Relaxed structures from a DFT study of Nb on In's site in InN (P63mc)

They can include metastable forms and reference structures, such as a clean host or a free molecule. Learned potentials proposed many of the starting structures, and made any amorphous part.

A periodic cell (In35N36Nb, charge +2), relaxed in r2SCAN with forces of up to 0.14 eV/Å left:
72
Lattice="10.6423 0 0 5.3212 9.2165 0 0 0 11.4437" pbc="T T T"
In 10.654 8.199 0.005
N 10.642 2.047 1.954
N 7.1 2.051 2.15
N 8.872 5.118 2.148
N 12.418 5.114 2.148
N 7.096 8.194 2.149
N 3.546 2.05 2.151
N 5.323 5.12 2.158
N 10.646 8.193 2.165
N 14.196 8.192 2.15
In 1.804 1.007 2.844
In 8.838 1.005 2.849
In 10.643 4.129 2.848
In 5.323 1.022 2.857
In 3.553 4.099 2.861
In 7.093 4.1 2.86
In 5.324 7.163 2.86
In 8.874 7.17 2.858
In 12.416 7.167 2.857
N 1.769 1.033 4.996
N 5.328 1.032 5.024
N 8.885 1.032 5
N 3.553 4.098 5.026
N 7.106 4.098 5.026
N 10.65 4.085 5
N 5.331 7.176 5.025
N 8.874 7.17 5.025
N 12.428 7.169 5.023
In 10.649 2.05 5.711
In 3.552 2.052 5.707
In 7.104 2.053 5.71
In 5.33 5.124 5.705
In 8.879 5.123 5.71
In 12.423 5.122 5.708
In 7.103 8.199 5.709
In 10.652 8.197 5.704
In 14.199 8.195 5.709
N 3.541 2.04 7.892
N 7.104 2.04 7.896
N 10.642 2.041 7.888
N 5.324 5.116 7.875
N 8.88 5.112 7.896
N 12.409 5.112 7.893
N 7.098 8.198 7.895
N 10.646 8.189 7.874
N 14.191 8.194 7.893
In 1.773 1.023 8.544
In 8.871 1.018 8.543
In 10.645 4.085 8.541
In 5.322 1.013 8.555
In 3.555 4.096 8.557
In 7.092 4.097 8.558
In 5.323 7.158 8.558
In 8.879 7.169 8.555
In 12.41 7.167 8.557
N 5.329 1.026 10.736
N 3.557 4.1 10.728
N 7.107 4.101 10.729
N 5.333 7.174 10.73
N 8.885 7.176 10.732
N 12.423 7.172 10.737
N 1.642 1.119 10.805
N 9.011 1.108 10.806
N 10.658 3.928 10.803
Nb 10.648 2.048 11.43
In 3.58 2.08 11.442
In 7.079 2.079 11.441
In 5.332 5.125 11.436
In 8.846 5.138 11.441
In 12.458 5.13 11.44
In 7.099 8.161 11.442
In 14.209 8.162 11.441

A periodic cell (In69N70Nb, charge +2), relaxed in r2SCAN:
140
Lattice="10.6423 6.1444 -5.7219 3.5474 12.2887 5.7219 12.4161 -3.0722 5.7219" pbc="T T T"
N 10.643 8.193 -3.781
N 8.878 5.129 -3.579
N 12.413 5.127 -3.577
In 7.095 4.096 -2.88
In 10.644 4.088 -2.87
In 8.846 7.156 -2.879
In 12.441 7.155 -2.883
N 1.621 1.112 -0.651
N 7.098 4.098 -0.713
N 10.646 4.096 -0.705
N 14.198 4.098 -0.704
N 17.765 4.096 -0.708
N 8.885 7.176 -0.731
N 12.404 7.177 -0.734
N 15.962 7.168 -0.712
N 10.646 10.225 -0.732
N 14.193 10.24 -0.71
N 12.417 13.309 -0.711
In 10.638 2.048 -0.014
In 14.189 2.049 -0.016
In 3.563 2.069 -0.013
In 7.085 2.05 -0.023
In 5.329 5.123 -0.021
In 8.872 5.122 -0.02
In 12.419 5.124 -0.021
In 15.972 5.124 -0.018
In 19.497 5.144 -0.011
In 7.098 8.194 -0.02
In 10.645 8.193 0.002
In 14.189 8.195 -0.018
In 17.728 8.199 -0.016
In 8.874 11.264 -0.021
In 12.42 11.262 -0.016
In 15.968 11.266 -0.013
In 14.192 14.324 -0.016
N 3.538 2.049 2.142
N 7.088 2.05 2.146
N 1.771 5.109 2.142
N 5.319 5.118 2.146
N 8.869 5.123 2.148
N 12.416 5.128 2.147
N 19.522 5.123 2.145
N 7.098 8.191 2.148
N 21.288 8.184 2.146
N 8.876 11.261 2.148
N 5.321 -1.023 2.157
N 10.646 2.047 2.172
N 14.184 2.046 2.17
N 17.742 2.05 2.151
N 15.967 5.12 2.153
N 10.642 8.192 2.161
N 14.187 8.19 2.151
N 17.737 8.189 2.153
N 12.414 11.263 2.151
N 15.963 11.264 2.159
N 19.512 11.26 2.155
N 10.646 14.341 2.153
N 14.188 14.339 2.153
N 17.734 14.34 2.154
In 5.323 1.022 2.843
In 8.858 1.031 2.834
In 12.415 1.021 2.808
In 15.97 1.028 2.833
In 7.095 4.099 2.84
In 10.644 4.106 2.837
In 14.188 4.105 2.835
In 17.735 4.096 2.842
In 5.324 7.166 2.84
In 15.96 7.17 2.846
In 23.059 7.197 2.842
In 7.104 10.237 2.836
In 14.188 10.239 2.844
In 17.736 10.239 2.845
In 21.284 10.246 2.848
In 8.876 13.307 2.835
In 12.417 13.309 2.847
In 15.962 13.313 2.845
In 19.505 13.309 2.846
In 17.742 16.381 2.848
In 3.555 4.1 2.85
In 8.868 7.168 2.851
In 12.418 7.171 2.853
In 19.503 7.174 2.853
In 10.646 10.24 2.852
N 8.872 1.023 5.006
N 15.96 1.02 5.004
N 7.098 4.095 5.01
N 10.655 4.076 5.01
N 14.175 4.072 5.008
N 17.742 4.095 5.009
N 5.323 7.169 5.01
N 8.868 7.166 5.019
N 12.417 7.163 5.024
N 15.96 7.159 5.021
N 19.514 7.17 5.017
N 3.55 10.24 5.005
N 10.641 10.24 5.024
N 14.188 10.237 5.021
N 17.74 10.235 5.022
N 21.293 10.244 5.018
N 7.085 10.259 5.01
N 8.842 13.309 5.009
N 12.409 13.312 5.022
N 15.962 13.316 5.022
N 19.513 13.312 5.023
N 23.074 13.334 5.014
N 10.794 -1.962 5.071
N 12.416 0.846 5.069
Nb 12.416 -1.025 5.696
In 14.216 2.05 5.709
In 10.613 2.054 5.711
In 8.869 5.117 5.706
In 12.415 5.12 5.711
In 15.961 5.109 5.698
In 7.093 8.193 5.705
In 10.64 8.19 5.711
In 14.189 8.19 5.708
In 17.735 8.187 5.707
In 5.312 11.235 5.71
In 8.869 11.262 5.71
In 12.415 11.263 5.708
In 15.963 11.264 5.686
In 19.512 11.262 5.706
In 23.067 11.269 5.705
In 21.286 14.336 5.705
In 24.847 14.311 5.71
N 12.417 5.118 7.88
N 15.961 5.111 7.868
N 10.638 8.189 7.882
N 14.19 8.198 7.895
N 17.737 8.196 7.893
N 12.422 11.262 7.896
N 15.963 11.265 7.876
N 19.506 11.26 7.892
In 14.194 10.242 8.531
In 17.733 10.241 8.529
In 14.19 4.096 8.566
In 12.41 7.167 8.563
In 15.964 7.154 8.555
In 10.639 10.235 8.563

A periodic cell (In35N36Nb, charge +2), relaxed in HSE06 with forces of up to 0.11 eV/Å left:
72
Lattice="10.6423 0 0 5.3212 9.2165 0 0 0 11.4437" pbc="T T T"
In 10.652 8.197 0.005
N 10.644 2.047 1.937
N 8.87 5.117 2.149
N 7.096 8.192 2.147
N 14.196 8.191 2.149
N 3.548 2.049 2.15
N 7.1 2.05 2.15
N 5.324 5.119 2.154
N 12.42 5.115 2.15
N 10.646 8.191 2.165
In 1.806 1.005 2.84
In 8.839 1.004 2.843
In 10.644 4.129 2.842
In 5.324 1.02 2.86
In 3.555 4.098 2.863
In 7.092 4.099 2.863
In 5.325 7.161 2.861
In 8.875 7.17 2.861
In 12.416 7.168 2.859
N 1.772 1.032 4.993
N 5.329 1.03 5.025
N 8.884 1.031 4.995
N 3.553 4.098 5.026
N 7.107 4.099 5.027
N 10.65 4.089 4.996
N 5.331 7.175 5.024
N 8.875 7.17 5.026
N 12.427 7.17 5.024
In 3.554 2.053 5.708
In 7.104 2.053 5.71
In 10.65 2.051 5.699
In 5.329 5.124 5.707
In 8.877 5.123 5.711
In 12.424 5.123 5.71
In 7.102 8.196 5.709
In 10.652 8.197 5.708
In 14.2 8.195 5.708
N 3.54 2.039 7.894
N 7.105 2.04 7.896
N 10.643 2.043 7.877
N 5.324 5.117 7.877
N 8.882 5.113 7.898
N 12.408 5.112 7.895
N 7.099 8.201 7.894
N 10.645 8.19 7.88
N 14.192 8.199 7.893
In 1.77 1.026 8.541
In 8.875 1.023 8.539
In 10.646 4.084 8.54
In 5.322 1.016 8.559
In 3.554 4.096 8.557
In 7.093 4.096 8.559
In 5.324 7.162 8.557
In 8.877 7.17 8.559
In 12.413 7.169 8.559
N 5.328 1.028 10.742
N 3.555 4.098 10.731
N 7.108 4.099 10.732
N 5.332 7.176 10.732
N 8.88 7.172 10.739
N 12.424 7.169 10.741
N 1.625 1.129 10.808
N 9.022 1.113 10.807
N 10.66 3.913 10.806
Nb 10.641 2.048 11.428
In 3.573 2.077 11.442
In 7.085 2.075 11.442
In 5.331 5.125 11.432
In 8.848 5.13 11.442
In 12.456 5.126 11.442
In 7.095 8.167 11.44
In 14.208 8.166 11.441

A periodic cell (In35N36Nb, charge +1, net moment 1 μB), relaxed in HSE06 with forces of up to 0.11 eV/Å left:
72
Lattice="10.6423 0 0 5.3212 9.2165 0 0 0 11.4437" pbc="T T T"
In 3.578 2.079 0
In 12.457 5.128 -0.001
In 10.65 8.196 0.007
In 14.208 8.161 0
N 10.643 2.047 1.942
N 8.872 5.118 2.148
N 12.42 5.116 2.15
N 7.097 8.191 2.148
N 3.549 2.051 2.151
N 7.1 2.051 2.15
N 5.325 5.12 2.159
N 10.647 8.193 2.167
N 14.197 8.192 2.151
In 1.809 1.004 2.838
In 8.836 1.004 2.844
In 10.644 4.132 2.842
In 5.324 1.021 2.86
In 3.555 4.099 2.863
In 7.094 4.1 2.863
In 5.325 7.162 2.861
In 8.876 7.169 2.86
In 12.416 7.168 2.859
N 1.769 1.031 4.99
N 5.328 1.031 5.025
N 8.884 1.03 4.995
N 3.551 4.098 5.027
N 7.105 4.097 5.027
N 10.648 4.085 4.994
N 5.328 7.174 5.026
N 8.873 7.17 5.025
N 12.426 7.168 5.024
In 10.649 2.049 5.703
In 3.551 2.051 5.706
In 7.104 2.052 5.71
In 5.329 5.123 5.707
In 8.878 5.122 5.709
In 12.421 5.121 5.709
In 7.102 8.197 5.709
In 10.651 8.196 5.706
In 14.198 8.195 5.71
N 3.542 2.041 7.892
N 7.106 2.042 7.896
N 10.645 2.045 7.881
N 5.325 5.119 7.877
N 8.883 5.114 7.896
N 12.409 5.114 7.894
N 7.1 8.202 7.895
N 10.647 8.191 7.876
N 14.192 8.201 7.896
In 1.772 1.026 8.54
In 8.876 1.024 8.54
In 10.646 4.086 8.539
In 5.323 1.015 8.557
In 3.555 4.097 8.558
In 7.094 4.098 8.558
In 5.324 7.161 8.558
In 8.879 7.17 8.556
In 12.412 7.169 8.558
N 5.328 1.025 10.738
N 3.554 4.099 10.73
N 7.105 4.099 10.731
N 5.329 7.173 10.731
N 8.881 7.174 10.735
N 12.421 7.171 10.739
N 1.634 1.121 10.804
N 9.023 1.113 10.808
N 10.657 3.915 10.807
Nb 10.652 2.045 11.43
In 7.079 2.077 11.443
In 5.33 5.124 11.436
In 8.842 5.134 11.442
In 7.095 8.159 11.442

A periodic cell (In35N36Nb, charge +2), relaxed in DD-RSH-CAM with forces of up to 0.17 eV/Å left:
72
Lattice="10.6423 0 0 5.3212 9.2165 0 0 0 11.4437" pbc="T T T"
In 10.652 8.197 0.005
N 10.644 2.047 1.93
N 7.096 8.191 2.148
N 14.196 8.191 2.15
N 3.548 2.049 2.151
N 7.099 2.05 2.151
N 5.324 5.119 2.155
N 8.87 5.117 2.15
N 12.42 5.115 2.151
N 10.646 8.191 2.166
In 1.805 1.006 2.837
In 8.84 1.005 2.84
In 10.644 4.128 2.839
In 5.323 1.02 2.86
In 3.555 4.098 2.863
In 7.092 4.098 2.863
In 5.325 7.162 2.86
In 8.875 7.17 2.861
In 12.416 7.168 2.859
N 1.772 1.032 4.992
N 5.329 1.03 5.026
N 8.884 1.031 4.994
N 3.553 4.098 5.027
N 7.107 4.099 5.028
N 10.65 4.09 4.995
N 5.331 7.175 5.025
N 8.875 7.171 5.027
N 12.428 7.17 5.025
In 3.554 2.053 5.708
In 7.104 2.053 5.71
In 10.65 2.051 5.697
In 5.329 5.124 5.707
In 8.877 5.123 5.711
In 12.424 5.123 5.709
In 7.102 8.197 5.708
In 10.652 8.197 5.709
In 14.2 8.195 5.708
N 3.539 2.039 7.894
N 7.105 2.04 7.896
N 10.643 2.043 7.875
N 5.324 5.117 7.878
N 8.882 5.112 7.898
N 12.408 5.112 7.895
N 7.099 8.201 7.894
N 10.645 8.19 7.881
N 14.191 8.198 7.893
In 1.768 1.027 8.542
In 8.876 1.024 8.54
In 10.646 4.082 8.541
In 5.322 1.016 8.559
In 3.553 4.096 8.558
In 7.094 4.096 8.559
In 5.324 7.162 8.557
In 8.877 7.169 8.56
In 12.413 7.169 8.559
N 5.329 1.029 10.743
N 3.555 4.098 10.731
N 7.108 4.099 10.733
N 5.332 7.176 10.732
N 8.88 7.171 10.74
N 12.425 7.169 10.742
N 1.619 1.133 10.81
N 9.029 1.117 10.809
N 10.66 3.907 10.808
Nb 10.642 2.049 11.428
In 3.57 2.077 11.442
In 7.087 2.075 11.442
In 5.331 5.125 11.432
In 8.85 5.128 11.442
In 12.455 5.125 11.442
In 7.094 8.17 11.44
In 14.209 8.168 11.441

A periodic cell (In35N36Nb, charge +1, net moment 1 μB), relaxed in DD-RSH-CAM with forces of up to 0.13 eV/Å left:
72
Lattice="10.6423 0 0 5.3212 9.2165 0 0 0 11.4437" pbc="T T T"
In 3.576 2.079 0
In 10.65 8.196 0.007
In 14.209 8.163 0
N 10.643 2.047 1.937
N 8.871 5.118 2.148
N 12.42 5.116 2.15
N 7.097 8.191 2.149
N 3.55 2.051 2.151
N 7.099 2.052 2.151
N 5.324 5.119 2.159
N 10.647 8.193 2.168
N 14.197 8.191 2.151
In 1.808 1.005 2.835
In 8.837 1.004 2.841
In 10.644 4.131 2.839
In 5.324 1.021 2.86
In 3.555 4.099 2.863
In 7.094 4.099 2.862
In 5.325 7.162 2.861
In 8.876 7.169 2.86
In 12.416 7.168 2.859
N 1.77 1.031 4.989
N 5.328 1.031 5.026
N 8.884 1.03 4.994
N 3.551 4.098 5.028
N 7.105 4.098 5.028
N 10.648 4.086 4.992
N 5.329 7.175 5.027
N 8.874 7.17 5.026
N 12.427 7.169 5.025
In 10.649 2.049 5.702
In 3.551 2.051 5.706
In 7.104 2.052 5.71
In 5.329 5.123 5.707
In 8.878 5.122 5.709
In 12.421 5.121 5.708
In 7.102 8.197 5.708
In 10.651 8.196 5.706
In 14.198 8.195 5.709
N 3.542 2.041 7.892
N 7.106 2.041 7.896
N 10.645 2.045 7.879
N 5.324 5.118 7.878
N 8.883 5.114 7.896
N 12.409 5.113 7.895
N 7.099 8.202 7.896
N 10.647 8.191 7.877
N 14.192 8.201 7.896
In 1.771 1.027 8.54
In 8.877 1.025 8.54
In 10.646 4.084 8.54
In 5.323 1.015 8.557
In 3.554 4.097 8.558
In 7.094 4.098 8.559
In 5.324 7.161 8.559
In 8.879 7.17 8.557
In 12.412 7.169 8.558
N 5.328 1.026 10.739
N 3.554 4.099 10.73
N 7.105 4.099 10.731
N 5.329 7.173 10.731
N 8.88 7.173 10.736
N 12.422 7.171 10.74
N 1.629 1.124 10.806
N 9.029 1.116 10.809
N 10.656 3.909 10.808
Nb 10.653 2.046 11.431
In 7.082 2.077 11.442
In 5.33 5.124 11.436
In 8.843 5.132 11.442
In 12.456 5.126 11.443
In 7.093 8.16 11.442
